DFT results

Task: estimate the LAK result for beta-pyrochlore Os<sub>2</sub>CsO<sub>6</sub>.
Answer: spin moment per Os atom 1.05 μB

Task: estimate the r²SCAN0 result for Be<sub>2</sub>C (Fm-3m, No. 225).
Answer: volume per atom 6.7 Å3/atom
When Be2C (Fm-3m) is measured, the volume is 6.77 Å³/atom (diffraction).

Q: What does HSE06+D3 give for C15 Al<sub>2</sub>Gd?
A: The net magnetization is 2.46 μB/atom.
Experimentally, Al2Gd (Fd-3m) has a saturation moment per atom of 2.37 μB (printed per Gd atom).

Task: estimate the r²SCAN result for Rb (Im-3m).
Answer: unit cell dimension a 5.745 Å
Experimentally, it has a = 5.605 Å (bcc).

Q: What does GGA-PBE give for alpha-WCl<sub>6</sub>?
A: The formation energy from the elements is -0.92 eV per atom.
When it is measured, the formation enthalpy is -142 kcal/mol (298 K).

Q: What does B3LYP give for Bi<sub>4</sub>Ge<sub>3</sub>O<sub>12</sub> (I-43d, No. 220) (r2SCAN-optimized structure)?
A: The computed energy gap is 5.34 eV.
In the lab, it shows a band gap of 4.1 eV (eulytite, 298 K, approximate value).

Q: What does B3LYP give for RbAuI3 (C2/m) (remark: it relaxed far from the starting structure)?
A: The unit cell dimension a is 13.473 Å, the b lattice parameter is 8.202 Å, the unit-cell edge length c is 9.901 Å and the β is 112.71 °.
In experiments on RbAuI3 (C2/m), a = 13.447, b = 7.873, c = 8.767 Å (single crystal, 200 K, single-crystal X-ray diffraction, on the paper's own axes).

Task: estimate the BEEF-vdW result for sylvite (KCl).
Answer: volume per atom 33.3 Å3/atom
Measurements on KCl (Fm-3m) find a volume of 31.08 Å³/atom (298 K, diffraction).

Q: What does optB86b-vdW give for In<sub>2</sub>ZnTe<sub>4</sub> (I-4, No. 82)?
A: The unit cell dimension a is 6.174 Å and the unit-cell edge length c is 12.363 Å.
In experiments on it, a = 6.122, c = 12.24 Å (defect chalcopyrite, 298 K).

Task: estimate the BEEF-vdW result for Zr<sub>5</sub>Ge<sub>3</sub> (P6<sub>3</sub>/mcm, No. 193).
Answer: net magnetization 0.00 μB/atom

Task: estimate the GGA-PBEsol result for tolbachite (CuCl<sub>2</sub>).
Answer: unit cell dimension a 6.932 Å, b lattice parameter 3.258 Å, unit-cell edge length c 6.997 Å and β 122.20 °
Measurements on it find a = 6.799, b = 3.294, c = 6.772 Å (monoclinic layered, 2.55 K, neutron powder diffraction, on the paper's own axes).

Q: What does GGA-PBE give for MnBaF<sub>4</sub> (Cmc2<sub>1</sub>, No. 36)?
A: The volume per atom is 16.6 Å3/atom.
In the lab, it shows a volume of 15.93 Å³/atom (245 K, diffraction).